Computed values

trigonal SrAs2O6 [P-31m] by DFT (PBEsol) → crystallographic density Dx 4.93 g cm⁻³, formation energy with respect to competing phases -124 meV atom⁻¹
hexagonal Li4MgAu [P6/mmm] by r2SCAN meta-GGA → magnetic moment per atom 0.00 μB per atom
YTe2 [P4/nmm] by r2SCAN+rVV10 → magnetic moment per atom 0.00 μB per atom
orthorhombic ScTi3N4 [Cmmm] by DFT (PBEsol) → e-ph-limited resistivity at room temperature, minimised over current direction 17.65 μΩ-cm, electrical resistivity anisotropy ratio (max/min) 1.01, ρph(77 K) from Ziman's resistivity formula 1.23 μΩ-cm, phonon-limited temperature coefficient of resistivity α (300 K) 0.454 % per K, Drude scattering time τ at room temperature 7.1 fs, Drude plasma frequency ωp from PBEsol 6.22 eV; vs experimental value: Ti0.75Sc0.25N (alloy, Fm-3m): plasma energy 6.7 eV (film, spectroscopic ellipsometry)
tetragonal Ag2InBSe4 [I-4] by HSE06 hybrid DFT → ΔEf -0.35 eV atom⁻¹
cubic Mg3HgTe4 [P-43m] by AMSET without the carriers' screening of phonons (r2SCAN's bands fitted to HSE06's, with spin-orbit coupling) → relative contribution of polar optical phonons to electron scattering in the pure crystal at 600 K 98 %, best-to-worst-axis S²σ ratio at 600 K from AMSET, at the electron concentration that maximizes the best-axis S²σ 1.0, peak n-type thermoelectric power factor S²σ at 600 K along the most favorable axis, from AMSET 5.6 μW/(cm K²), σ (AMSET, ne = 10¹⁹ cm⁻³, T = 600 K) 92 S/cm, μn from AMSET at 600 K and 10¹⁹ electrons/cm³ 57 cm²/Vs
hexagonal Na5Au10Ga16(10-11) [P6_3/m] by r2SCAN meta-GGA (remark: perhaps lowered by a distortion) → γ_surf 0.74 J m-2
orthorhombic Y3AsSe2 [Immm] by linear response in r2SCAN → electron-phonon coupling parameter λel-ph 0.38
MgSn(BO3)2 [R-3] by HSE06 hybrid DFT → theoretical direct band gap 6.00 eV, theoretical energy gap including spin-orbit interaction 5.90 eV, crystallographic density Dx 4.51 g cm⁻³, formation energy with respect to competing phases -6 meV atom⁻¹
Ca4RuN4 [P-1] by r2SCAN meta-GGA → magnetic moment per atom 0.00 μB per atom
rhombohedral Ni3PtGa4 [R3] by r2SCAN meta-GGA → ρ(300 K) 23.5 μΩ-cm
trigonal BaInGeF [P3m1], temperature: 300, grain: 20, mass of: F, mass: 1.0 by Boltzmann equation in r2SCAN, with F's mass set to 1 → mean LTC at room temperature and 20 nm grain size from BTE calculations with the r2SCAN meta-GGA after changing one element's atomic mass 1.16 W/(m·K)